DFT results

CrCdCs2Cl6 in No. 136 by PBE -> maximum magnetic moment on an individual atom 3.33 μ_B, volume magnetization μ0M 0.16 T, energy gain of the FM state over the most stable alternative spin configuration 9 meV per magnetic atom
Cr2CCl2 in P-3m1 by r²SCAN+rVV10 -> maximum magnetic moment on an individual atom 2.37 μ_B, volume magnetization μ0M 0.00 T, energy gain of the FM state over the most stable alternative spin configuration -378 meV per magnetic atom
Mn2KF7 in No. 2 by PBE -> maximum magnetic moment on an individual atom 3.33 μ_B, volume magnetization μ0M 0.59 T, energy gain of the FM state over the most stable alternative spin configuration 10 meV per magnetic atom
U3Bi2LuTe3 in No. 193 by r²SCAN+rVV10 -> maximum magnetic moment on an individual atom 2.88 μ_B, volume magnetization μ0M 0.44 T, absolute spin polarisation at the Fermi level 74 %, energy gain of the FM state over the most stable alternative spin configuration 5 meV per magnetic atom
PuSrBa2O6 in No. 14 by r2SCAN (remark: the magnetic order is undecided) -> maximum magnetic moment on an individual atom 2.05 μ_B, volume magnetization μ0M 0.00 T, energy gain of the FM state over the most stable alternative spin configuration -1 meV per magnetic atom
2H-BaCoO3 in P63/mmc by r2SCAN (remark: the magnetic order is undecided) -> maximum magnetic moment on an individual atom 0.77 μ_B, volume magnetization μ0M 0.18 T, absolute spin polarisation at the Fermi level 100 %, energy gain of the FM state over the most stable alternative spin configuration 3.1 meV per magnetic atom; vs experimental value: ordered moment = 0.53 μB (for Co, by neutron diffraction, on a powder)
DyNiO3 in Pnma by PBE (remark: 4f moments left out) -> maximum magnetic moment on an individual atom 0.77 μ_B, volume magnetization μ0M 0.22 T, absolute spin polarisation at the Fermi level 50 %, energy gain of the FM state over the most stable alternative spin configuration 10 meV per magnetic atom
Pd2MnF6 in No. 162 by r²SCAN+U -> maximum magnetic moment on an individual atom 4.16 μ_B, volume magnetization μ0M 0.10 T, energy gain of the FM state over the most stable alternative spin configuration -103 meV per magnetic atom
CsNaCoI4 in I-4 by HSE06 -> maximum magnetic moment on an individual atom 2.63 μ_B, volume magnetization μ0M 0.10 T, energy gain of the FM state over the most stable alternative spin configuration 0.0 meV per magnetic atom
VPO4 in No. 31 by r²SCAN+rVV10 -> maximum magnetic moment on an individual atom 1.56 μ_B, volume magnetization μ0M 0.38 T, energy gain of the FM state over the most stable alternative spin configuration 2 meV per magnetic atom; vs experimental value: VPO4 (Cmcm): ordered moment = 0.8 μB (for V, 2 K, neutron powder diffraction)
Tc2NiO8 in No. 164 by r²SCAN+U (remark: the magnetic order is undecided) -> maximum magnetic moment on an individual atom 1.71 μ_B, volume magnetization μ0M 0.13 T, energy gain of the FM state over the most stable alternative spin configuration 0.0 meV per magnetic atom
Eu5Nb4O20As in No. 88 by r2SCAN (remark: the magnetic order is undecided) -> maximum magnetic moment on an individual atom 5.97 μ_B, volume magnetization μ0M 0.00 T
ReTiCa2O6 in No. 14 by r2SCAN -> maximum magnetic moment on an individual atom 1.17 μ_B
Cu5O8 in No. 119 by r2SCAN -> maximum magnetic moment on an individual atom 0.71 μ_B, volume magnetization μ0M 0.00 T, absolute spin polarisation at the Fermi level 0.0 %
CoK2O2 in No. 14 by r2SCAN -> maximum magnetic moment on an individual atom 2.13 μ_B, volume magnetization μ0M 0.00 T, energy gain of the FM state over the most stable alternative spin configuration -150 meV per magnetic atom
VO in Cmcm by r²SCAN+U+rVV10 -> maximum magnetic moment on an individual atom 2.13 μ_B, volume magnetization μ0M 0.00 T, energy gain of the FM state over the most stable alternative spin configuration -442.4 meV per magnetic atom
CrYbTeO6 in No. 18 by r²SCAN+U -> maximum magnetic moment on an individual atom 2.43 μ_B, volume magnetization μ0M 0.00 T
FeLi3N2 in No. 1 by r2SCAN -> maximum magnetic moment on an individual atom 3.16 μ_B, volume magnetization μ0M 0.00 T, energy gain of the FM state over the most stable alternative spin configuration -512.5 meV per magnetic atom
MnTlCs4S4 in No. 23 by PBE -> maximum magnetic moment on an individual atom 3.71 μ_B, volume magnetization μ0M 0.12 T, energy gain of the FM state over the most stable alternative spin configuration 0.0 meV per magnetic atom
Li4Ni3Fe4O11 in Cm by r²SCAN+U -> maximum magnetic moment on an individual atom 3.97 μ_B, volume magnetization μ0M 0.00 T, energy gain of the FM state over the most stable alternative spin configuration -53 meV per magnetic atom
MoVSr2O6 in No. 14 by r²SCAN+U -> maximum magnetic moment on an individual atom 0.96 μ_B, volume magnetization μ0M 0.00 T, energy gain of the FM state over the most stable alternative spin configuration -68 meV per magnetic atom
Tl2PdEu in No. 63 by r2SCAN -> maximum magnetic moment on an individual atom 6.85 μ_B, volume magnetization μ0M 0.83 T, absolute spin polarisation at the Fermi level 28 %, energy gain of the FM state over the most stable alternative spin configuration 2 meV per magnetic atom
NpSe3 in No. 223 by r²SCAN+rVV10 (remark: the magnetic order is undecided) -> maximum magnetic moment on an individual atom 3.11 μ_B, volume magnetization μ0M 0.42 T, absolute spin polarisation at the Fermi level 38 %, energy gain of the FM state over the most stable alternative spin configuration 2.1 meV per magnetic atom
thortveitite-type V2Mn2O7 by PBE+U (remark: the magnetic order is undecided) -> maximum magnetic moment on an individual atom 4.20 μ_B, volume magnetization μ0M 0.79 T, energy gain of the FM state over the most stable alternative spin configuration 0.0 meV per magnetic atom; vs experimental value: V2Mn2O7 (alpha, triclinic, P-1): ordered moment = 5.19 μB (single crystal, for Mn, 4 K, single-crystal neutron diffraction refinement)